Computed values

We ran HISS on In4N2PAs (I-42m) and found that its average volume per atom is 20 Å3/atom.
When orthorhombic Pb3HgS2Se2 (No. 25) is calculated with PET-OMAD-S (machine-learned potential), the compression modulus is 55 GPa.
We ran HSE06+D3(BJ) on TeS2 (P-3m1) (-1.5% biaxial strain in the (0001) plane) and found that its calculated band gap is 0.9 eV.
When cubic Ga4InMgSe8 (No. 216) is calculated with HSE06, the calculated band gap is 0.0 eV.
When trigonal Ga3In3S3TeSe2 (No. 157) is calculated with PBEsol+D3(BJ), the compression modulus is 35 GPa.
When V2PdN (R-3m) is calculated with r2SCAN+rVV10, the average volume per atom is 12 Å3/atom.
We ran HSE06+D3(BJ) on trigonal PtHf2S4Se2 (No. 156) and found that its calculated Eg^dir is 1.684 eV, its VRH shear modulus G is 35.44 GPa, its Hill-averaged Young's modulus is 86.12 GPa, its second-order elastic constant C11 is 165.8 GPa, its second-order elastic constant C12 is 36.36 GPa and its second-order elastic constant C13 is 17.46 GPa.
We ran PBEsol on chalcopyrite InCuS2 and found that its compression modulus is 76 GPa. When it is measured, the bulk modulus is 75 GPa.
We ran BLYP on orthorhombic TaMg2N3 (No. 36) (remark: doubtful: it includes the strain energy of another functional's geometry) and found that its ΔHf is -1.4 eV per atom.
When orthorhombic CdCaBaSe3 (No. 63) is calculated with PBEsol, the εs is 14.
When orthorhombic Ti2N2O (No. 36) is calculated with PBEsol+DMFT, the maximum dynamically screened moment of a d shell in the paramagnetic state is 0.051 μB and the largest unscreened (instantaneous) d-shell local moment is 1.326 μB.
We ran PBEsol+SOC on cubic ZnBa2Ge (No. 225) (remark: without LO-TO splitting) and found that its ω_max(Γ) is 113 cm^-1.